DFT results

## ZnTiNiO4 in Imma
PBE results
mass density: 5.169 g/cm³
nearest-neighbor distance averaged over all atoms: 1.985 Å
a-axis lattice constant: 5.962 Å
cell length b: 6.009 Å
lattice parameter c: 8.463 Å
⟨d_NN⟩ (Ti site, 6-fold coordination): 1.988 Å

## Cd2SeS in P-4m2, uniaxially strained by -1% along [100]
r²SCAN results
theoretical E_g (direct): 1.216 eV

## TiIr3O8 in P2/m
SevenNet-0 (machine-learned potential) results
remark: without LO-TO splitting
ω_max(Γ): 707 1/cm

## ZrGe2O6 in C222
PBE results
ΔE_f: -2.14 eV/atom

## kagome LuMn6Sn6 in P6/mmm
PET-OMat-S (machine-learned potential) results
cell volume per atom: 17.8 Å^3/atom

## zinc-blende GaP in F-43m
PET-MAD-S 1.6 (machine-learned potential) results
cell volume per atom: 20.2 Å^3/atom
experiment: volume = 20.24 Å³/atom (diffraction)

## SrPbCl4 in R-3m, uniaxially strained by +4.5% along [11-20]
LDA results
cell volume per atom: 27.0 Å^3/atom

## MgIn2HfO6 in P-3m1, +0.75% uniaxial strain along [11-20]
optB88-vdW results
remark: doubtful
directionally averaged hole effective mass (harmonic mean): 1.630 mₑ